Simulation summary

tetragonal NiCo$_2$PtSi$_8$ (P4/mmm), under 4 GPa pressure / LAK / electronic DOS in a window of about ±0.4 eV centered on the Fermi energy: 0.193 states/eV per atom
tetragonal MnCuO$_2$ (P4/mmm), under 1.5 GPa pressure / GGA-PBE / electronic DOS in a window of about ±0.4 eV centered on the Fermi energy: 0.366 states/eV per atom / maximum site-projected spin moment: 4.101 μ_B [measured: MnCuO2 (triclinic low-temperature crednerite (C-1 setting), P-1) at ambient pressure: ordered moment = 3.03 μB (for Mn, 4 K, neutron powder diffraction)]
LiAg2Al (Pm-3m) / PBEsol+D3(BJ) (remark: doubtful) / electronic DOS in a window of about ±0.4 eV centered on the Fermi energy: 0.296 states/eV per atom
monoclinic TiNb$_3$Ta$_2$C$_6$ (Pm), -2.4% strain applied along the [010] axis / GGA-PBEsol / electronic DOS in a window of about ±0.4 eV centered on the Fermi energy: 0.333 states/eV per atom / strain energy E$_s$: 10.79 meV/atom / uniaxial stress σ (positive in tension): -13.19 GPa
tetragonal In$_3$Co (P4$_2$/mnm) / GGA-PBE / electronic DOS in a window of about ±0.4 eV centered on the Fermi energy: 0.482 states/eV per atom
tetragonal In$_2$Ag$_9$Au (P4/mmm), +2.4% biaxial strain parallel to (100) / DFT-LDA / electronic DOS in a window of about ±0.4 eV centered on the Fermi energy: 0.261 states/eV per atom
TaNb6C7 (P-6m2) / GGA-PBE / electronic DOS in a window of about ±0.4 eV centered on the Fermi energy: 0.760 states/eV per atom
orthorhombic CoVSi (Pnma), -3% biaxial strain parallel to (100) / GGA-PBE / electronic DOS in a window of about ±0.4 eV centered on the Fermi energy: 0.695 states/eV per atom / strain energy E$_s$: 28.39 meV/atom / average in-plane stress (tensile positive): -12.80 GPa